BeGe2Ni2 (space group P-3m1, no. 164) | DFT (r2SCAN) | volume per atom 12.4 Å³/atom
AuRhZn2 (space group P4/mmm, no. 123) | DFT (r2SCAN) | volume per atom 14.3 Å³/atom
K3Ir4Sn4 (space group I-43m), (110) surface | r2SCAN+rVV10 | surface energy per unit area 0.94 J/m^2
chalcopyrite BeN2Si(110) surface (space group I-42d, no. 122) | DFT (r2SCAN) | IP 6.37 eV
GaN: the GaN(10−10) surface with 1 Ga and 4 H added, structure c60c56 | PBEsol | energy relative to the initial configuration -2.42 eV
Co3Y (space group R-3m, no. 166) | DFT (PBE) | volume per atom 14.6 Å³/atom; vs expt.: volume = 14.79 Å³/atom (diffraction)
3C-SiC:NV⁻ (3% C-13, 6% Si-29) with one back Sn at an applied strain of (−0.7, −0.7, 0)% | PBE (216 sites) and PyCCE | a_iso(¹³C) at C1 81.7 MHz | nuclear spin memories per defect 0.928 | effective transverse relaxation time T2* 0.443 µs | spin-echo decoherence time T2 0.978 ms
Ga2S3 (space group Cmc2_1, no. 36) | r2SCAN+rVV10 | ρ 3.91 g/cm^3 | energy above the convex hull of competing phases 65 meV/atom | E_coh per atom 3.81 eV atom⁻¹; vs expt.: Ga2S3 (Cc): cohesive energy = 3.92 eV per atom (heats of formation); Ga2S3 (β): density = 3.63 g/cm³ (300 K)
B2 ReTi(210) surface | DFT (PBE) | vacuum work function 4.07 eV
Na2O6TeZr (space group P2_1/c, no. 14) | hybrid DFT (HSE06) | theoretical smallest direct gap 4.61 eV
BaCu2SSe (space group I4mm, no. 107) | the study of doping limits (r2SCAN+rVV10, against HSE06's band edges) | p-type doping limit above the VBM -0.65 eV | n-type doping limit (E_CBM − EF) 0.86 eV
LaAlH6 (space group R-3m) | DFT (r2SCAN) | volume per atom 9.7 Å³/atom